First-principles data

SrBeSbH (P3m1)
functional: PET-OMat-S (machine-learned potential)
atomic volume: 19 Å³ per atom

Ag3Cd2BiO6 (C2/m), -2% biaxial strain in the (010) plane
functional: MACE-MPA-0 (machine-learned potential)
atomic volume: 16 Å³ per atom

Zn2Sc6O (Fm-3m)
functional: r²SCAN
density of electronic states g(E) within roughly 0.2 eV on either side of the Fermi level: 0.863 states/eV per atom

LaThN2I (P2_1/m), pressure: 1 GPa
functional: HISS+SOC
calculated smallest valence-to-conduction band gap at the same k-point: 3.549 eV

In2Hf2O7 (C2/m)
functional: DSH
calculated smallest valence-to-conduction band gap at the same k-point: 5.636 eV

BaCu3 (R-3m)
functional: GGA-PBEsol
ΔH_f: 0.0 eV atom⁻¹

Cs2K2OAt2 (I4/mmm), in the Cs2Rb2OAt2 lattice
functional: PBE0
calculated smallest valence-to-conduction band gap at the same k-point: 2.866 eV

Sr6SbAs2Br3 (C2/m)
functional: GGA-PBEsol
remark: doubtful
ε_∞ (isotropic average): 6.308
directionally averaged long-wavelength refractive index: 2.512

LiHf2Ti (P4/mmm)
functional: r²SCAN
atomic volume: 20 Å³ per atom

ScSbSe (P4/nmm), under uniaxial strain of +3% in the [001] direction
functional: r2SCAN+SOC
density of electronic states g(E) within roughly 0.2 eV on either side of the Fermi level: 0.415 states/eV per atom
strain-induced change in total energy: 6.389 meV atom⁻¹
uniaxial stress (tension positive): 2.726 GPa

Zn2SiO4 (I-42m), pressure: 12 GPa
functional: PET-OMat-S+D3(BJ) (machine-learned potential)
atomic volume: 11 Å³ per atom
experimental value: Zn2SiO4 (R-3) at ambient pressure: volume 12.42 Å³/atom (diffraction)

Ca2Pt3Cu (R-3m)
functional: r²SCAN
unit cell dimension a: 5.476 angstrom
c: 12.49 angstrom
density: 11.20 g/cm3
mean NN distance: 2.755 angstrom
Ca–neighbour distance averaged over the 16 closest atoms: 3.173 angstrom

GaAl4N2P3 (I-4m2)
functional: GGA-PBEsol
frequency of the lowest Γ-point optical mode (negative values denote imaginary frequencies): 87.35 1/cm

B2AsP (P-4m2)
functional: r²SCAN
polycrystalline shear wave velocity: 6.069 km s⁻¹
θ_D from elastic constants: 850.3 K

MgCdZnS3 (R3m)
functional: TPSS
atomic volume: 23 Å³ per atom

Ba2AlBiO6 (Fm-3m)
functional: GGA-PBEsol
bulk modulus B: 141 GPa

Y2Se2Te (Immm)
functional: DFT-LDA
harmonic mean of the directional hole effective masses: 0.287 m0
Voigt–Reuss–Hill shear modulus: 24.07 GPa
Hill-averaged Young's modulus: 61.12 GPa
Voigt-Reuss-Hill Poisson ratio ν_VRH: 0.270
longitudinal wave velocity of the polycrystalline aggregate: 3.841 km s⁻¹

ScYSe3 (P2_1/m)
functional: optB88-vdW
remark: doubtful: it includes the strain energy of another functional's geometry
ΔH_f: -1.8 eV atom⁻¹

Ta2CrIr (P4/mmm)
functional: SevenNet-0 (machine-learned potential)
ΔH_f: -0.4 eV atom⁻¹

Sc2PdAu3 (P4mm)
functional: r2SCAN+SOC
atomic volume: 18 Å³ per atom

ordered Cd0.2Zn0.8Te (R3m)
functional: PET-OMAD-S (machine-learned potential)
c44: 18.14 GPa
Voigt-Reuss-Hill Poisson ratio ν_VRH: 0.304
longitudinal wave velocity of the polycrystalline aggregate: 3.582 km s⁻¹
polycrystalline shear wave velocity: 1.899 km s⁻¹
θ_D from elastic constants: 205.2 K

Ba3Ca4O7 (Immm)
functional: GGA-PBEsol
effective mass of electrons: 0.71 m0

Ce3Tl3Se2STe3 (Cm)
functional: r²SCAN
remark: doubtful: the cell isn't fully relaxed
net magnetization: 0.2 Bohr magnetons per atom

BeZn3Te4 (P-43m), -1.5% biaxial strain in the (001) plane
functional: r²SCAN
ε_∞ (isotropic average): 7.591
directionally averaged long-wavelength refractive index: 2.755
optical birefringence (extraordinary minus ordinary): 0.034